First-principles data

Na2Mn2Br7 (space group No. 12) by r²SCAN+U+rVV10 -> V/N 32 A^3/atom
BaCu2(PO4)2·H2O (space group No. 19) by r²SCAN+U -> V/N 11 A^3/atom [experiment: volume = 11.44 Å³/atom (293 K, diffraction)]
ErPdP (space group No. 62) by r2SCAN -> V/N 17 A^3/atom
Sc2Ni3IrSi4 (space group No. 115) by r2SCAN -> V/N 14 A^3/atom
KCu6Cl12 (space group R-3) by r²SCAN+rVV10 -> V/N 22 A^3/atom
C4H15N9O12 (space group No. 2) by r²SCAN+rVV10 -> V/N 8 A^3/atom [experiment: volume = 8.87 Å³/atom (173 K, diffraction)]
KBiTiO4 (space group P21/c) by r2SCAN -> V/N 14 A^3/atom
Ca3Ru4Ge4 (space group I-43m) by r2SCAN -> V/N 20 A^3/atom
Ti5SnSb2 (space group No. 140) by r2SCAN -> V/N 19 A^3/atom
K3TaPo3Se (space group R3m) by r²SCAN+rVV10 -> V/N 38 A^3/atom
C12H8CdN8 (space group No. 15) by r²SCAN+rVV10 -> V/N 10 A^3/atom
Ti4Mo5 (space group No. 12) by r2SCAN -> V/N 16 A^3/atom
MgCuAgAu (space group No. 129) by r2SCAN -> V/N 16 A^3/atom
La2PdGa3 (space group Fmmm) by r2SCAN -> V/N 23 A^3/atom
AgAu7Ga2Sb2 (space group No. 139) by r2SCAN -> V/N 21 A^3/atom
AgTiF6 (space group C2/m) by r²SCAN+rVV10 -> V/N 14 A^3/atom [experiment: AgTiF6 (P-1): volume = 14.10 Å³/atom (diffraction)]
C2H12N2O16S3U2 (space group No. 1) by r²SCAN+rVV10 -> V/N 11 A^3/atom
C2H8CdN4O8Re2S2 (space group No. 2) by r²SCAN+rVV10 -> V/N 12 A^3/atom [experiment: volume = 12.76 Å³/atom (292 K, diffraction)]
LaYS3 (space group No. 62) by r2SCAN -> V/N 23 A^3/atom
S (space group No. 9) by r²SCAN+rVV10 -> V/N 30 A^3/atom [experiment: S (Fddd): volume = 25.76 Å³/atom (298 K, diffraction)]
DyHoGeCl2 (space group P3m1) by r²SCAN+rVV10 -> V/N 26 A^3/atom
Rb3Y2PuO6 (space group No. 12) by r²SCAN+U -> V/N 18 A^3/atom
Rb3Cu3P2 (space group R-3m) by r²SCAN+rVV10 -> V/N 25 A^3/atom
Tl2Pb3USe6 (space group No. 12) by r²SCAN+rVV10 -> V/N 30 A^3/atom
YCoRh (space group No. 74) by r2SCAN -> V/N 17 A^3/atom
LaZr2Ni9 (space group No. 166) by r2SCAN -> V/N 14 A^3/atom
Fr2CaBr2Cl2 (space group I4/mmm) by r²SCAN+rVV10 -> V/N 38 A^3/atom
Sc3GeN (space group No. 63) by r2SCAN -> V/N 17 A^3/atom
PuSn4Te5 (space group No. 139) by r²SCAN+rVV10 -> V/N 32 A^3/atom
La2Rh3Au4 (space group No. 69) by r2SCAN -> V/N 20 A^3/atom
CsCrNpS4 (space group No. 2) by r²SCAN+rVV10 -> V/N 27 A^3/atom
NiSbF (space group No. 59) by r2SCAN -> V/N 15 A^3/atom